1. PtGe2 (No. 58), under biaxial strain of -2% in the (001) plane: DFT (r2SCAN) volume 17.7 Å³/atom; vs experiment: unstrained PtGe2 (Pnnm): volume 17.39 Å³/atom (diffraction)
2. AlLa5O9 (No. 156): DFT (PBEsol) volume 14.9 Å³/atom
3. AgSc2NaO4 (No. 12): WC volume 12.0 Å³/atom
4. zinc-blende SiGe (No. 216), under biaxial strain of +1.2% in the (110) plane: PET-OMAD-S (machine-learned potential) volume 21.6 Å³/atom
5. Ga2SeS (P63mc): PBE+D3(BJ) volume 23.0 Å³/atom
6. GeBiAsTe4 (No. 119): AM05 volume 29.7 Å³/atom
7. L21 AlNi2Mn, [001] axis strained uniaxially by +1.5%: DFT (PBEsol) volume 11.7 Å³/atom
8. CuAu-I ordered InGaAs2 (P-4m2), +0.75% biaxial strain in the (001) plane: PET-MAD-S 1.6 (machine-learned potential) volume 25.8 Å³/atom
9. cubic CsO4Cl, under biaxial strain of +2.4% in the (001) plane: PET-MAD-S 1.6 (machine-learned potential) volume 21.0 Å³/atom; vs experiment: unstrained CsO4Cl (F-43m): volume 21.01 Å³/atom (diffraction)
10. Al2CO (No. 115): PBE+D3(BJ) volume 11.1 Å³/atom
11. SnGe (P63mc), at 1 GPa: PET-OMat-S (machine-learned potential) volume 29.4 Å³/atom
12. InAlN2 (P3m1), -0.75% biaxial strain in the (0001) plane: DFT (LDA) volume 12.5 Å³/atom
13. CdPbTe2 (No. 12), under biaxial strain of -1.5% in the (001) plane: MACE-MPA-0 (machine-learned potential) volume 31.4 Å³/atom
14. CrB2 (No. 194): MACE-MPA-0 (machine-learned potential) volume 7.8 Å³/atom; vs experiment: CrB2 (P6/mmm): volume 7.82 Å³/atom (diffraction)
15. Li2AgPb (F-43m): PBEsol+D3(BJ) volume 17.1 Å³/atom; vs experiment: volume 18.61 Å³/atom (diffraction)
16. Pd4Se (P-421c): PET-OMat-S (machine-learned potential) volume 16.2 Å³/atom
17. TiZrHf2O8 (No. 111), under biaxial strain of +1.2% in the (001) plane: MACE-MPA-0 (machine-learned potential) volume 11.2 Å³/atom
18. ZrTiO4 (No. 166): SevenNet-0 (machine-learned potential) volume 10.4 Å³/atom
19. AlBN2 (No. 44), [010] axis strained uniaxially by +0.8%: r2SCAN+D3(BJ) volume 9.6 Å³/atom
20. Sc2BiAlO6 (No. 155): PW91 volume 12.5 Å³/atom
21. AlIn5N6 (No. 146), under biaxial strain of -2.4% in the (0001) plane: GFN1-xTB (tight binding) volume 16.0 Å³/atom
22. SrMnPbBi (I4/mmm): DFT (LDA) (remark: not the ground state) volume 26.9 Å³/atom
23. Li2BiPO6 (R3): MACE-MPA-0 (machine-learned potential) volume 10.8 Å³/atom
24. ZnCdO2 (No. 115): DFT (LDA) volume 13.5 Å³/atom
25. Fe6CoNi (Amm2), -0.5% biaxial strain in the (001) plane: EAM (force field) volume 11.5 Å³/atom
26. GeSi2C3 (No. 186): PET-MAD-S 1.6 (machine-learned potential) volume 10.9 Å³/atom
27. γ-InSe (R3m): rVV10 volume 30.6 Å³/atom
28. CaHgZnO3 (Cm), at 8 GPa: PET-OMat-S (machine-learned potential) volume 12.8 Å³/atom
29. InSc2Y2N5 (No. 1), P1-type order, 63% pairs of dissimilar atoms: DFT (PBEsol) volume 12.7 Å³/atom
30. NiCo2Si6 (No. 139): PET-OMat-S (machine-learned potential) volume 12.9 Å³/atom
31. MgSnO2 (No. 99): PBE+D3(BJ) volume 17.1 Å³/atom
32. Ta3ZrSi4 (No. 25): DFT (PBEsol) (remark: doubtful) volume 16.1 Å³/atom